DFT results

r2SCAN+D4 gives Al2GaSb3 (#156) (P3m1 chemical order, 17% hetero-pairs) a volume of 29.0 Å3/atom.

DFT-PBEsol gives AsBaCuF (#129) (remark: without LO-TO splitting) a highest optical phonon frequency at Γ of 256 1/cm.

DFT-r2SCAN predicts that CoNi2Ru2 (#107) (remark: doubtful: it includes the strain energy of another functional's geometry) has a formation energy per atom of 0.19 eV per atom.

HSE06+D3(BJ) gives C8H8Fe2N8O4S2 (P-1) (at 0.5 GPa) (remark: doubtful: the cell isn't fully relaxed) a volume of 11.8 Å3/atom. Measurements on C8H8Fe2N8O4S2 (P-1) at ambient pressure find a volume of 12.20 Å³/atom (183 K, diffraction).

DFT-PBEsol gives CrZn3Se4 (P-43m) (spins alternating (110) planes) a volume of 22.4 Å3/atom.

DFT-PBEsol predicts that F6LaNaTl2 (#87) has a volume of 18.1 Å3/atom.

DFT-r2SCAN predicts that RbMgIrCl6 (P312) (remark: without LO-TO splitting) has a highest optical phonon frequency at Γ of 326 1/cm.

DFT-r2SCAN gives MgPtRhSc (#216) a length of lattice vector a of 6.354 angstrom, a crystallographic density Dx of 9.509 g/cm^3 and a mean NN distance of 2.751 angstrom.

DFT-PBEsol predicts that IrRhSr2Zn4 (#38) has a theoretical E_gap of 0.00 eV.

MACE-MPA-0 (machine-learned potential) predicts that AuBaMgSi2 (#119) has a modulus of rigidity (Hill average) of 39.70 GPa, a Hill-averaged Young's modulus of 98.98 GPa, a stiffness matrix element C11 of 111.0 GPa, a stiffness matrix element C12 of 30.17 GPa, a stiffness matrix element C13 of 48.38 GPa and a stiffness matrix element C33 of 111.9 GPa.

DFT-r2SCAN predicts that Ni4Re (I4/m) has a formation energy per atom of -0.02 eV per atom.

PBEsol+D3 predicts that InO3Sn (#162) has a me* of 0.19 m_0.